tetragonal ordered Sc₀.₅Al₀.₅N (space group P4/mmm, No. 123), +1.6% biaxial strain in the (110) plane by r²SCAN (remark: without LO-TO splitting) -> highest phonon wavenumber at q = 0 (without LO–TO splitting) 622 1/cm
BaClI (space group F-43m) by PBE+D3 (remark: without LO-TO splitting) -> highest phonon wavenumber at q = 0 (without LO–TO splitting) 109 1/cm
MgCl2, sheet by GGA-PBEsol (remark: without LO-TO splitting) -> highest phonon wavenumber at q = 0 (without LO–TO splitting) 396 1/cm
Ge4Sn2S4TeSe (space group Amm2) by PET-OMAD-S (machine-learned potential) (remark: without LO-TO splitting) -> highest phonon wavenumber at q = 0 (without LO–TO splitting) 219 1/cm
tetragonal ordered Ga₀.₅Al₀.₅Sb (space group P4̄m2, No. 115) by r²SCAN (remark: without LO-TO splitting) -> highest phonon wavenumber at q = 0 (without LO–TO splitting) 331 1/cm
tetragonal CaFe₂P₂ (space group I4/mmm, No. 139) by GGA-PBEsol (remark: without LO-TO splitting) -> highest phonon wavenumber at q = 0 (without LO–TO splitting) 427 1/cm
rhombohedral Pb₂NI (space group R3̄m, No. 166) by GGA-PBEsol (remark: without LO-TO splitting) -> highest phonon wavenumber at q = 0 (without LO–TO splitting) 295 1/cm
cubic NiV₂ (space group Fm3̄m, No. 225) by LDA (remark: without LO-TO splitting) -> highest phonon wavenumber at q = 0 (without LO–TO splitting) 241 1/cm
trigonal WNbS₂Se₂ (space group P3m1, No. 156) by GFN1-xTB (tight binding) (remark: without LO-TO splitting) -> highest phonon wavenumber at q = 0 (without LO–TO splitting) 409 1/cm
orthorhombic ordered Hf₀.₅Zr₀.₅NbN₂ (space group Pmm2, No. 25) by PET-MAD-S 1.6 (machine-learned potential) (remark: without LO-TO splitting) -> highest phonon wavenumber at q = 0 (without LO–TO splitting) 668 1/cm
trigonal ordered Mg₀.₅Cd₀.₅S₀.₅Se₀.₅ (space group P3m1, No. 156), +3.6% uniaxial strain along [11-20], other dimensions held by GGA-PBEsol (remark: without LO-TO splitting) -> highest phonon wavenumber at q = 0 (without LO–TO splitting) 314 1/cm
orthorhombic LiZnF₃ (space group Cmcm, No. 63) by PET-MAD-S 1.6 (machine-learned potential) (remark: without LO-TO splitting) -> highest phonon wavenumber at q = 0 (without LO–TO splitting) 463 1/cm
trigonal ordered Cs₀.₅K₀.₅Br (space group P3̄m1, No. 164), -0.75% biaxial strain in the (0001) plane by GGA-PBEsol (remark: without LO-TO splitting) -> highest phonon wavenumber at q = 0 (without LO–TO splitting) 126 1/cm
rhombohedral InCu₃O₂ (space group R3̄m, No. 166) by PET-OMAD-S (machine-learned potential) (remark: without LO-TO splitting) -> highest phonon wavenumber at q = 0 (without LO–TO splitting) 598 1/cm
1T-HfSe₂, at 4 GPa by vdW-DF-C09 (remark: without LO-TO splitting) -> highest phonon wavenumber at q = 0 (without LO–TO splitting) 230 1/cm
orthorhombic TiIrGe₂ (space group Pmn2₁, No. 31) by PET-OMat-S (machine-learned potential) (remark: without LO-TO splitting) -> highest phonon wavenumber at q = 0 (without LO–TO splitting) 292 1/cm
cubic In₂AuBi (space group F4̄3m, No. 216) by GGA-PBE (remark: without LO-TO splitting) -> highest phonon wavenumber at q = 0 (without LO–TO splitting) 90 1/cm
orthorhombic OsSnSe (space group Pmn2₁, No. 31) by GGA-PBEsol (remark: without LO-TO splitting) -> highest phonon wavenumber at q = 0 (without LO–TO splitting) 278 1/cm
monoclinic In₃TeSeS (space group Cm, No. 8) by SevenNet-0+D3(BJ) (machine-learned potential) (remark: without LO-TO splitting) -> highest phonon wavenumber at q = 0 (without LO–TO splitting) 267 1/cm
rhombohedral CoAg₃ (space group R3̄m, No. 166) by EAM (force field) (remark: without LO-TO splitting) -> highest phonon wavenumber at q = 0 (without LO–TO splitting) 226 1/cm
trigonal LaAlO₃ (space group P3m1, No. 156) by GGA-PBE (remark: without LO-TO splitting) -> highest phonon wavenumber at q = 0 (without LO–TO splitting) 728 1/cm
orthorhombic AgCuCd (space group Imma, No. 74) by MACE-MPA-0 (machine-learned potential) (remark: without LO-TO splitting) -> highest phonon wavenumber at q = 0 (without LO–TO splitting) 244 1/cm
tetragonal CoNiSi₄ (space group P4/mmm, No. 123) by PET-OMat-S (machine-learned potential) (remark: without LO-TO splitting) -> highest phonon wavenumber at q = 0 (without LO–TO splitting) 382 1/cm
tetragonal LaNdCrO₄ (space group I4mm, No. 107) by SevenNet-0 (machine-learned potential) (remark: without LO-TO splitting) -> highest phonon wavenumber at q = 0 (without LO–TO splitting) 514 1/cm
tetragonal HfSi₅N₈ (space group I4̄, No. 82) by PET-OMat-S (machine-learned potential) (remark: without LO-TO splitting) -> highest phonon wavenumber at q = 0 (without LO–TO splitting) 934 1/cm
SnSb2Te4, sheet, -0.8% biaxial strain in its plane by GGA-PBE (remark: without LO-TO splitting) -> highest phonon wavenumber at q = 0 (without LO–TO splitting) 166 1/cm
cubic Ag₂KInF₆ (space group Fm3̄m, No. 225) by PET-MAD-S 1.6 (machine-learned potential) (remark: without LO-TO splitting) -> highest phonon wavenumber at q = 0 (without LO–TO splitting) 580 1/cm
tetragonal NbP (space group I4₁md, No. 109), at 5 GPa by GGA-PBEsol (remark: without LO-TO splitting) -> highest phonon wavenumber at q = 0 (without LO–TO splitting) 402 1/cm [observed: NbP (non-centrosymmetric body-centred tetragonal (NbAs type), I41md) at ambient pressure: highest zone-centre phonon 389.2 cm⁻¹ (single crystal, 300 K, polarized micro-Raman)]
WMoO6 (space group Amm2), +1% biaxial strain in the (001) plane by r²SCAN (remark: without LO-TO splitting) -> highest phonon wavenumber at q = 0 (without LO–TO splitting) 957 1/cm
rock-salt SnP (space group Fm-3m), -4.5% uniaxial strain along [001] by GGA-PBEsol (remark: without LO-TO splitting) -> highest phonon wavenumber at q = 0 (without LO–TO splitting) 256 1/cm
rock-salt ScS (space group Fm-3m) by GGA-PBEsol (remark: without LO-TO splitting) -> highest phonon wavenumber at q = 0 (without LO–TO splitting) 329 1/cm
orthorhombic Mn₂Fe₂Ni (space group Fmm2, No. 42) by MEAM (force field) (remark: without LO-TO splitting) -> highest phonon wavenumber at q = 0 (without LO–TO splitting) 262 1/cm